First-principles data

| Compound | Symmetry | Case | experiment | Method | Theoretical lowest direct bandgap [eV] |
|---|---|---|---|---|---|
| CdZnC$_{4}$N$_{4}$S$_{4}$ | I$\bar{4}$ | uniaxially strained by -1.2% along [001] | - | HSE06@PBE | 4.962 |
| InGaO$_{3}$ | R3c | - | InGaO3 (β-Ga2O3 type, C2/m): band gap = 3.3 eV (approximate) | DFT (PBE) | 1.784 |
| Cs$_{4}$Au$_{6}$S$_{5}$ | P31m | - | - | HSE06 hybrid DFT | 3.239 |
| PbHg$_{2}$I$_{6}$ | R3m | - | - | DFT-LDA | 1.526 |
| PbHgZn$_{3}$S$_{5}$ | R3m | - | - | DFT (PBEsol) | 1.048 |
| NaAgB$_{2}$S$_{4}$ | I422 | - | - | HSE06@PBE | 2.972 |
| hexagonal ZnTe | P6$_{3}$mc | under biaxial strain of -1.5% in the (0001) plane | ZnTe (P63mc): band gap = 2.3 eV (nanostructure, micro-photoluminescence of single nanowires at room temperature) | PBE0@PBE | 2.993 |
| Ba$_{2}$ScNbO$_{6}$ | Amm2 | in the unit cell of Sr$_{2}$ScNbO$_{6}$ | - | DFT (PBEsol) | 1.042 |
| GaTe | - | sheet, on the lattice of GaSe | - | HSE06@PBE | 2.976 |
| perovskite KMgF$_{3}$ | Pm$\bar{3}$m | uniaxially strained by +3% along [110] | - | GW (G0W0 from PBE) | 11.46 |
| Rb$_{2}$TeO$_{3}$ | C2/m | - | - | DFT (PBEsol) | 3.646 |
| CuScHfTiO$_{6}$ | R3 | - | - | PBE0 | 3.484 |
| tetragonal PbTiO$_{3}$ | - | - | - | HSE03 | 3.279 |
| Nb$_{2}$O$_{5}$ | I4/mmm | at 2 GPa | Nb2O5 (orthorhombic, Pbam) at ambient pressure: band gap = 3.5 eV | DFT (PBE) | 1.089 |
| YSc6InN8 | C2/m | - | - | r2SCAN+rVV10 | 0.791 |
| Y$_{2}$ScGaN$_{4}$ | P2/m | - | - | r2SCAN0 | 2.577 |
| Ge$_{2}$STe | Pm | under biaxial strain of +0.8% in the (100) plane | - | HSE06 hybrid DFT | 0.528 |
| In$_{2}$S$_{3}$ | R$\bar{3}$m | under biaxial strain of +1.5% in the (0001) plane | unstrained In2S3 (β, tetragonal, spinel type, I41/amd): smallest direct gap = 2.03 eV | GW (G0W0 from PBE) | 1.593 |
| BaSnGe3O9 | P-6c2 | +2.4% biaxial strain in the (10-10) plane | - | DFT (PBEsol) | 2.839 |
| GeS | - | freestanding sheet | - | HSE06@PBE | 2.602 |
| Ba$_{2}$PCl | R$\bar{3}$m | uniaxially strained by +1.5% along [1$\bar{1}$00] | - | HSE06@PBE | 1.674 |
| rutile GeO2 | P42/mnm | - | band gap = 4.6 eV (rutile, single crystal, spectroscopic ellipsometry) | DFT (PBEsol) | 1.609 |
| Al$_{2}$AsSb | P$\bar{4}$m2 | +2% axial strain along [110] at fixed cross-section | - | HSE06 hybrid DFT | 1.372 |
| Na2KS3 | Amm2 | - | - | r2SCAN+D3(BJ) | 1.954 |
| SnGeSiO6 | P2 | - | - | DFT (PBE) | 2.976 |
| YSc2Ga2N5 | Imm2 | - | - | PBE0 | 2.804 |
| Lu2CdSe4 | Fd-3m | +1.5% biaxial strain in the (110) plane | - | revPBE | 0.580 |
| Hf$_{2}$ZrTiO$_{8}$ | Pmm2 | - | - | r2SCAN meta-GGA | 3.225 |
| Cs2AgTaS4 | Fddd | - | - | HSE06@PBE | 3.831 |
| Ba$_{2}$ScTaO$_{6}$ | Pmm2 | uniaxially strained by -1.5% along [100] | unstrained Ba2ScTaO6 (Fm-3m): band gap = 4.66 eV (powder, diffuse reflectance) | B3LYP | 3.290 |
| wurtzite InN | - | - | band gap = 0.7 eV (photoluminescence) | PBE0+D3(BJ)+SOC | 1.349 |
| rock salt RbH | Fm$\bar{3}$m | under biaxial strain of -2% in the (001) plane | unstrained RbH (Fm-3m): optical gap = 4.91 eV (at an unstated temperature, by optical transmission) | HSE06 hybrid DFT | 3.899 |